Calculated properties

r2SCAN+rVV10 gives ZrNbMo (I4mm, #107) a volume of 18.6 Å^3/atom.

rVV10 gives GeCl4 (C2/c, #15) (at 3 GPa) a volume of 23.5 Å^3/atom. In experiments on GeCl4 (P21/c) at ambient pressure, the volume is 29.76 Å³/atom (193 K, diffraction).

MACE-MPA-0 (machine-learned potential) predicts that TiAgB (Cmcm, #63) (-1.2% biaxial strain in the (100) plane) has a volume of 12.8 Å^3/atom.

DFT-PBEsol predicts that TaVIr6Al4 (I4/mmm, #139) (-1.2% uniaxial strain along [001]) has a volume of 13.7 Å^3/atom.